First-principles data

With MACE-MPA-0 (machine-learned potential), we obtain for Al2NbNi in I-4m2, No. 119 a volume of 14.9 Å³/atom. In experiments on NNaO3 (R-3c), the volume is 12.50 Å³/atom (diffraction). Calculations on nitratine (NNaO3) with r²SCAN yield a volume of 12.0 Å³/atom. As measured, WO3 (P21/c) has a volume of 13.22 Å³/atom (diffraction). With rSCAN, we obtain for WO3 in Pm-3m a volume of 13.8 Å³/atom. Experiment gives unstrained LaSn3 (Pm-3m) a volume of 27.17 Å³/atom (diffraction). Calculations on AuCu3-type LaSn3 (+2.25% uniaxial strain along [001]) with GGA-PBEsol yield a volume of 26.7 Å³/atom.